Within BEEF-vdW, Co3 Pt2 (P-3m1) is found to have a net magnetic moment μ of 1.08 μ_B/atom.
Within HSE06, Hg1 Mn5 Se3 Te3 (P3m1) is found to have a net magnetic moment μ of 2.08 μ_B/atom.
Within LDA, Ag1 I4 Ni1 (C2) is found to have a net magnetic moment μ of 0.00 μ_B/atom.
Pt1 S2 Se2 V1 (Pm) was studied in HSE12s, where its net magnetic moment μ equals 0.24 μ_B/atom.
ordered TiI2.5Br0.5 (Cm) was studied in PBEsol+SOC, where its net magnetic moment μ equals 0.25 μ_B/atom.
Within PBEsol, Co1 Ga1 U1 (P-62m) ((0001) in-plane biaxial strain of +2.4%, no out-of-plane cell relaxation) is found to have a net magnetic moment μ of 0.38 μ_B/atom. In experiments on unstrained Co1 Ga1 U1 (P-62m), the saturation moment per atom is 0.2167 μB (spontaneous magnetization).
Within PBEsol+SOC, Sc4RuCo (P4/mmm) (+1.5% biaxial strain in the (001) plane) is found to have a net magnetic moment μ of 0.11 μ_B/atom.
D03 Fe3Al (uniaxial [110] strain of +1.5%, laterally clamped) was studied in PBEsol, where its net magnetic moment μ equals 1.47 μ_B/atom. When unstrained Fe3Al (Fm-3m) is measured, the saturation moment per atom is 1.3 μB.
Within PBEsol, Co1 Ru3 (Pmm2) is found to have a net magnetic moment μ of 0.08 μ_B/atom.
Within HSE12s, Co1 Pt3 Si4 Y2 (P-4m2) is found to have a net magnetic moment μ of 0.19 μ_B/atom.
CeRuSbO (P4/nmm) (on the lattice of CeRuAsO) was studied in HSE06, where its net magnetic moment μ equals 0.25 μ_B/atom.
hcp Co (P63/mmc) was studied in PBEsol, where its net magnetic moment μ equals 1.57 μ_B/atom. As measured, it has a saturation moment per atom of 1.72 μB (extrapolated to 0 K).
Within PBEsol, F4 K2 Mn1 (Fmmm) (constrained to the Rb2MnF4 lattice) is found to have a net magnetic moment μ of 0.00 μ_B/atom.
ordered PbMnS0.5Te1.5 (C2/m) was studied in r2SCAN (remark: not the ground state), where its net magnetic moment μ equals 1.25 μ_B/atom.
Within r2SCAN, Co2 Mn3 Ni2 Pt1 (Fmm2) (remark: doubtful: it relaxed to a cell whose proportions differ from the given one's by over 8%) is found to have a net magnetic moment μ of 0.00 μ_B/atom.
Within LDA, Al1 Co1 Cu1 (Imma) is found to have a net magnetic moment μ of 0.27 μ_B/atom.
Au1 Cr1 Pd6 (P4/mmm) was studied in r2SCAN-L (remark: not the ground state), where its net magnetic moment μ equals 0.38 μ_B/atom.
Within vdW-DF2, La2 Mn2 O5 (Pbam) (applied [001]–[010] shear of +3%) is found to have a net magnetic moment μ of 0.80 μ_B/atom.
SmIr3B (Pm-3m) (-0.75% biaxial strain in the (001) plane) was studied in PBEsol, where its net magnetic moment μ equals 1.01 μ_B/atom.
Co3 Mo2 Ru7 (Pm) (applied [100]–[010] shear of +2.25%) was studied in PBEsol, where its net magnetic moment μ equals 0.03 μ_B/atom.
Within PBEsol, Fe2 Ni3 Pt5 (C2/m) (under uniaxial strain of -1% in the [010] direction) is found to have a net magnetic moment μ of 0.94 μ_B/atom.
Mn1 O1 (R-3m) (-3.6% equibiaxial strain in (0001)) was studied in HSE06, where its net magnetic moment μ equals 0.00 μ_B/atom.
Within r2SCAN, Co3 Fe1 (Pmmn) is found to have a net magnetic moment μ of 1.97 μ_B/atom.
Cr2 N5 Ti1 W2 (P3m1) (5% unlike-species pairs, P3m1 ordering) was studied in BEEF-vdW (remark: doubtful), where its net magnetic moment μ equals 0.00 μ_B/atom.
ZrCrAl6 (P4/mmm) was studied in PBEsol, where its net magnetic moment μ equals 0.20 μ_B/atom.
Within rVV10, Co1 Se2 Zn1 (P-4m2) is found to have a net magnetic moment μ of 0.00 μ_B/atom.
Cd3 Cr1 Te4 (P-43m) was studied in MGGAC, where its net magnetic moment μ equals 0.50 μ_B/atom.
Within PBEsol, Ir2 Mn1 Ta1 (Pmmm) (at a pressure of 8 GPa) (remark: not the ground state) is found to have a net magnetic moment μ of 0.00 μ_B/atom.
Cu2FeAlO4 (P-3m1) was studied in LDA, where its net magnetic moment μ equals 0.13 μ_B/atom.
Within PBEsol, F6 Ni1 Sb1 (R-3) (at a pressure of 4.5 GPa) is found to have a net magnetic moment μ of 0.16 μ_B/atom.
Within HSE06, C1 Cr1 Fe2 Sn1 (P4/mmm) (+2% equibiaxial strain in (001)) is found to have a net magnetic moment μ of 1.42 μ_B/atom.
Al1 Fe3 Mn2 S8 (R-3m) was studied in HISS, where its net magnetic moment μ equals 0.36 μ_B/atom.